DFT results

K7Ag5Sb4O16 (space group No. 3) by SevenNet-0 (machine-learned potential) → volume per atom 16.3 Å^3/atom
C10H6O6 (space group No. 15), at a pressure of 3 GPa by HSE06+D3 → volume per atom 8.8 Å^3/atom [experimental value: C10H6O6 (C2/c) at ambient pressure: volume 10.47 Å³/atom (296 K, diffraction)]
Zr3TaC2 (space group No. 6) by PBEsol → volume per atom 15.8 Å^3/atom
Pb4SSeTe2 (space group No. 99) by PET-OMAD-S (machine-learned potential) → volume per atom 30.4 Å^3/atom